1. CrB2 (Cmmm): r2SCAN meta-GGA bulk elastic modulus 258 GPa [experiment: CrB2 (P6/mmm): bulk modulus 228 GPa]
2. (1 0 0) Hf$_{3}$Ta$_{2}$Al$_{2}$Si surface (Cmcm): r2SCAN meta-GGA γ$_{surf}$ 2.47 J/m2
3. Mg$_{2}$MnVO$_{4}$ (P2/m): r²SCAN+U energy lowering from the most stable collinear to a spiral spin structure 4.5 meV per magnetic atom, spin-spiral twist rate q 430 ° per nm, spin-spiral period 8 Å, spin-spiral turn angle between the closest neighbors that turn, measured from collinear alignment 65 degrees
4. ε-iron oxyhydroxide (Pmn2$_{1}$): r²SCAN+U ΔE$_{f}$ -1.48 eV per atom [experiment: FeO(OH) (goethite, Pnma): formation enthalpy -562.6 kJ/mol (298.15 K)]
5. NiZr$_{2}$O$_{5}$ (P-1): r²SCAN+U cell volume per atom 11.3 Å^3/atom
6. MoNiIrSi2 (P21/m): r2SCAN meta-GGA cell volume per atom 13.3 Å^3/atom
7. CaCuSeF (P4/nmm): HSE06 hybrid DFT calculated band gap 2.52 eV
8. CuPdO2 (I4122): a test of r²SCAN+U's magnetic order (no splitting calculated) (remark: not an altermagnet) HSE06 mean altermagnetic band splitting 0.000 eV
9. Ba$_{2}$VO$_{4}$ (P2$_{1}$/c): r²SCAN+U (remark: the magnetic order is undecided) maximum magnetic moment on an individual atom 0.69 Bohr magnetons, saturation magnetic polarisation J$_{s}$ 0.00 T, FM stabilisation energy against the most favourable competing order 0.0 meV per magnetic atom
10. InVO$_{3}$ (P6$_{3}$mc): r²SCAN+U cell volume per atom 11.9 Å^3/atom
11. Y2Ru2O7 (Fd-3m): r2SCAN meta-GGA shear elastic modulus 97 GPa, Young's modulus 251 GPa
12. VPd$_{2}$Au (I4/mmm): r2SCAN meta-GGA cell volume per atom 15.3 Å^3/atom
13. BiNi$_{2}$AlO$_{6}$ (R3): r²SCAN+U+rVV10 ΔE$_{f}$ -1.67 eV per atom
14. Ca$_{3}$TiO$_{5}$ (P1): r2SCAN meta-GGA ΔE$_{f}$ -3.21 eV per atom
15. BaZn4O5 (Cmmm): r2SCAN meta-GGA net magnetic moment μ 0.00 Bohr magnetons per atom
16. NiRuTaO$_{6}$ (Pmmm): r²SCAN+U ΔE$_{f}$ -1.98 eV per atom